Computed values

As measured, FeSe2 (Pnnm) at ambient pressure has a volume of 16.58 Å³/atom (diffraction). At the r2SCAN level, marcasite-type FeSe2 (pressure: 4 GPa) shows a volume of 16.0 Å³/atom. According to r2SCAN+SOC, ZrTi3N4 [Pmmm] has a volume of 10.2 Å³/atom. According to PBEsol, tetragonal MgHfGa2 [P4/mmm] has a volume of 17.2 Å³/atom. At the PBEsol level, trigonal CaLa [P-3m1] shows a volume of 37.7 Å³/atom. According to r2SCAN, tetragonal Al2GeS [I-42d] (-1.5% isotropic strain within the (110) plane) has a volume of 21.4 Å³/atom. According to MACE-MPA-0 (machine-learned potential), tetragonal BaLaCuO4 [I4mm] (+3% isotropic strain within the (001) plane) has a volume of 14.7 Å³/atom. According to PBEsol, rhombohedral ZnB2GeO6 [R-3] has a volume of 8.8 Å³/atom. According to HSE06+D3, monoclinic Hf3Te2SeH3I3 [Cm] has a volume of 21.9 Å³/atom.